DFT results

palladium platinum nickel silicide PdPtNi₂Si₄ [Pm]
functional: PBEsol
calculated energy gap: 0.0 eV

AlGaN2 [P3m1], -3% biaxial strain in the (11-20) plane
functional: r2SCAN+rVV10
lowest optical-branch frequency at the BZ center (negative for an imaginary mode): 186.9 cm-1

TiSiC₂ [P3m1], +1.6% biaxial strain parallel to (0001)
functional: LDA
calculated energy gap: 0.8 eV

matlockite-type SrFCl
functional: B3LYP
calculated energy gap: 7.7 eV

Fe₂Co₃Au₃ intermetallic [Pmmm]
functional: PBE
unit cell dimension a: 3.808 Å
b lattice parameter: 3.833 Å
lattice parameter c: 7.622 Å
ρ_calc: 13.12 g cm⁻³
mean NN distance: 2.625 Å
smallest first-neighbour distance of iron: 2.583 Å

MgGeO3 [C2/m], -1% biaxial strain in the (001) plane
functional: MACE-MPA-0 (machine-learned potential)
atomic volume: 11 A^3/atom
measured: unstrained MgGeO3 (C2/c): volume = 10.88 Å³/atom (293 K, diffraction)

Ti₃Mo₄ intermetallic [C2/m]
functional: PBE
E_f: -0.1 eV/atom

NiAgAl2 [R3m], -3% biaxial strain in the (0001) plane
functional: PBE
unit cell dimension a: 2.767 Å
lattice parameter c: 26.19 Å
ρ_calc: 6.324 g cm⁻³
mean NN distance: 2.593 Å
smallest first-neighbour distance of nickel: 2.426 Å
maximum first-shell Ni–neighbour separation r_max: 2.426 Å

lithium manganese sulfide LiMn₂S₄ [Fd3̄m], under uniaxial strain of -0.75% in the [110] direction
functional: PBE
magnetization M: 0.7 μB/atom

aluminum niobate [I4₁/a]
functional: PBE
remark: without LO-TO splitting
ω_max(Γ): 784 cm-1

zirconium molybdenum nitride ZrMoN₂ [P3̄m1]
functional: SevenNet-l3i5 (machine-learned potential)
remark: without LO-TO splitting
ω_max(Γ): 408 cm-1

BiSbSeTe₂, two-dimensional crystal
functional: PBE+D4
remark: doubtful
electron affinity: 4.2 eV

sodium copper sulfide NaCuS [P4/nmm], lattice fixed to that of NaCuSe
functional: LDA
elastic constant C44: 25.39 GPa
Voigt-Reuss-Hill Poisson ratio ν_VRH: 0.208
aggregate compressional wave velocity V_P: 3.643 km s⁻¹
transverse sound velocity v_t of the polycrystalline aggregate: 2.212 km s⁻¹
Debye characteristic temperature from elastic data: 279.8 K

zinc hafnium fluoride ZnHfF₆ [Fm3̄m], -1.2% biaxial strain parallel to (110)
functional: PET-OMat-S (machine-learned potential)
strain energy per atom: 1.884 meV/atom
average in-plane normal stress (+ tensile, − compressive): -1.523 GPa

AuNiCu₄Ga₄ intermetallic [P4mm]
functional: SevenNet-0 (machine-learned potential)
E_f: -0.1 eV/atom

niobium vanadium oxide NbVO₅ [Cm]
functional: GW (G0W0@PBE)
calculated minimum vertical band gap: 3.485 eV

TaNbCN [P3m1], under uniaxial strain of +2.4% in the [0001] direction
functional: PBEsol
atomic volume: 11 A^3/atom

face-centered cubic antimony
functional: LDA
near-Fermi-level density of states (DOS, window half-width ≈ 0.2 eV): 0.688 states/eV per atom
average band velocity magnitude at E_F: 13.98 10⁵ m/s

barium ditelluride [I4/mcm]
functional: r2SCAN
directional harmonic mean hole mass ⟨1/m_h*⟩⁻¹: 0.410 m_e

Hf3Co3Ge2Si [P-62m]
functional: MS2
calculated energy gap: 0.0 eV

In₂AlAs₂Sb [Imm2]
functional: PBEsol
atomic volume: 28 A^3/atom

copper thallium oxide CuTlO₂ [R3̄m], at p = 6 GPa
functional: LAK
remark: doubtful
atomic volume: 13 A^3/atom

Sn₂GeSi [Pmm2], -1% biaxial strain parallel to (001)
functional: PET-OMat-S (machine-learned potential)
atomic volume: 29 A^3/atom

tantalum niobium phosphide TaNbP₂ [C2], +1% biaxial strain parallel to (010)
functional: PBE
strain energy per atom: 3.637 meV/atom
average in-plane normal stress (+ tensile, − compressive): 3.766 GPa